First-principles data

r2SCAN+U predicts that AlVO4 in I-4 has a formation energy of -2.75 eV per atom.

HSE06 predicts that Rb3BiO4 in P2/c has a calculated Eg^dir of 2.47 eV.

derived from G0W0@HSE06 predicts that Cs2MgH4 in Pnma (start: HSE06) has a ΔEg (G₀W₀ − HSE06) of 1.82 eV.

the learned potential PET-MAD, at its own relaxed structure and not DFT's predicts that Sn2BF7 in P21/m has a mean atomic volume of the MLFF-optimized structure of 15.09 Å3/atom, a ML-potential energy of formation for structures optimised with the same potential of -2.709 eV per atom and a MLIP energy above competing phases (MLIP-relaxed structures) of -10 meV/atom. When Sn2BF7 (P21/c) is measured, the volume is 16.80 Å³/atom (diffraction).

PBE predicts that antifluorite K2O in Fm-3m has a crystal density of 2.30 g/cm³, an energy above the convex hull of competing phases of -154 meV/atom and an E_coh per atom of 2.63 eV per atom. In experiments on it, the density is 2.32 g/cm³ (CaF2 type) and the cohesive energy is 2.72 eV per atom (heats of formation).

PBE predicts that TaSb2 in C2/m has an average volume per atom of 23.0 Å3/atom.

HSE06 gives Sr2CuInO3S in P4/nmm a formation energy of -1.91 eV per atom.

r2SCAN+rVV10 predicts that K2CoO2 in Pnma has a site magnetic moment (max.) of 2.16 μB, a Js of 0.00 T and an energy gain of the FM state over the most stable alternative spin configuration of -100.4 meV per magnetic atom.

r2SCAN+U predicts that LaFe3(BO3)4 in R32 has a calculated Eg^dir of 2.63 eV.

PBE gives KMnBr2Cl2 in R3 an average volume per atom of 35.4 Å3/atom.

r²SCAN predicts that Hg7Ga11Ge7P25 in P1 (gap: HSE06, wavelength: 827, thickness: 500) has a calculated Kane energy at the minimum direct band gap of 2.72 eV.

r²SCAN predicts that LiNpF6 in Fm-3m (remark: the magnetic order is undecided) has a magnetization M of 0.25 Bohr magnetons per atom.

r²SCAN gives HfO2 in I4/m a crystal density of 7.36 g/cm³, an energy above the convex hull of competing phases of 145 meV/atom and an E_coh per atom of 7.67 eV per atom. Experiment gives HfO2 (phase not stated) a density of 10.2 g/cm³ and a cohesive energy of 7.815 eV per atom (heats of formation).

r²SCAN gives antifluorite Mg2Sn in Fm-3m an average volume per atom of 25.7 Å3/atom. When Mg2Sn (Fm-3m) is measured, the volume is 25.73 Å³/atom (diffraction).

r²SCAN predicts that LiYPb2 in P4/nmm has a crystal density of 8.39 g/cm³, an energy above the convex hull of competing phases of 85 meV/atom, an E_coh per atom of 3.27 eV per atom and an electronic DOS g(EF) of 0.58 per eV per atom.

HSE06 predicts that ScAl3O6 in R3 has a calculated energy band gap of 7.18 eV.

PBEsol+U+V predicts that FeCO3 in C2/c has a d character of the VBM (PBEsol+U+V) of 16 %, an average linear-response Hubbard U of 7.47 eV and an average metal–ligand intersite Hubbard V from linear response of 0.94 eV.

PBE gives TiCoH6 in F-43m a crystal density of 3.56 g/cm³, an E_coh per atom of 3.09 eV per atom and an electronic DOS g(EF) of 0.28 per eV per atom.

r²SCAN gives NaAg4Pb2O6 in P31m an average volume per atom of 15.3 Å3/atom.

PBEsol+DMFT at 600 K, paramagnetic predicts that FeCl in F-43m (double counting: following, kelvin: 600) has an Eg (DMFT, paramagnetic) of 1.9 eV, a largest long-time local moment (z component, paramagnetic DMFT) of 2.9 μB and a highest DMFT-calculated instantaneous local moment along the quantization axis of 2.93 μB.

r2SCAN+U gives Mn2TiRuO6 in R-3 (remark: the magnetic order is undecided) a magnetization M of 0.00 Bohr magnetons per atom.

r2SCAN+rVV10 gives V3O6(AsO4) in P-4m2 an average volume per atom of 12.3 Å3/atom.

r²SCAN gives AcPaO4 in C2/c (no spin) a bulk modulus B of 80 GPa.

r2SCANh gives Li2MgHfO4 in I-4m2 a calculated Eg^dir of 5.25 eV, a calculated SOC-corrected band gap of 5.07 eV, a crystal density of 5.98 g/cm³ and an energy above the convex hull of competing phases of 13 meV/atom.

r²SCAN predicts that KCr2F6 in Cmcm has a site magnetic moment (max.) of 3.04 μB, a Js of 0.00 T and an energy gain of the FM state over the most stable alternative spin configuration of -11 meV per magnetic atom.

r²SCAN predicts that La2Mn2GaGe3 in I-4m2 has a crystal density of 6.67 g/cm³, an E_coh per atom of 4.31 eV per atom and an electronic DOS g(EF) of 0.362 per eV per atom.

r²SCAN predicts that Na2La2Fe2Cl3 in P-3m1 has a crystal density of 4.26 g/cm³, an energy above the convex hull of competing phases of 45 meV/atom, an E_coh per atom of 3.89 eV per atom and an electronic DOS g(EF) of 0.20 per eV per atom.

r²SCAN predicts that Ag2MoO4 in Fd-3m has a crystal density of 6.21 g/cm³, an energy above the convex hull of competing phases of -25 meV/atom and an E_coh per atom of 4.56 eV per atom. In experiments on Ag2MoO4 (Fd-3m), the density is 6.18 g/cm³.

r2SCAN+rVV10 gives Ag2IrCl6 in R-3 a crystal density of 5.29 g/cm³, an energy above the convex hull of competing phases of -5 meV/atom, an E_coh per atom of 3.12 eV per atom and an electronic DOS g(EF) of 0.55 per eV per atom.

r2SCAN+rVV10 gives YPaO4 in I4_1/amd a magnetization M of 0.00 Bohr magnetons per atom.

r2SCAN+rVV10 gives CsLaSe2 in R-3m a crystal density of 4.99 g/cm³, an energy above the convex hull of competing phases of -126 meV/atom and an E_coh per atom of 4.70 eV per atom.

r2SCAN+U gives Sr2TiTaO6 in P-1 a crystal density of 6.52 g/cm³ and an energy above the convex hull of competing phases of -19 meV/atom.